Simulation summary

BaS3 (P2_12_12) | r²SCAN | lattice constant a 8.498 Å | lattice constant b 10.05 Å | lattice constant c 5.083 Å [measured: a = 8.32, b = 9.64, c = 4.82 Å (diffraction, on the paper's own axes)]
Fe4Ni (R-3m), (10-11) surface, 6.3 Å film | BEEF-vdW | work function 4.51 eV
CuNi5Ge2 (Pbam), Bi_Ge center, 1 in 8 | SOGGA11 (remark: doubtful: it includes the strain energy of another functional's geometry) | substitution energy 1.34 eV
Ti2Ru4PtAl3 (R3m), (11-20) surface, 8.5 Å film | vdW-DF2 | density of states within about 0.2 eV of the Fermi level 0.629 states/eV per atom
Ag5Zr (C2/m) | r²SCAN | lattice constant a 9.782 Å | lattice constant b 2.931 Å | lattice constant c 8.356 Å
La2SrS2F4(1 0 0) (I4/mmm), 4.0 Å film | r2SCAN+SOC | ionization potential 5.77 eV
Pd2W (I4/mmm), Pd_W[0] center, 27-atom cell, Pd-rich | r²SCAN | formation energy -0.13 eV
NiRh2Cs2S4, (110) slab, about 8 Å thick (on the ordered crystal's own axes) | PBEsol+DMFT | largest lasting moment of a d shell in the paramagnet 0.420 μB | largest instantaneous moment of a d shell 1.255 μB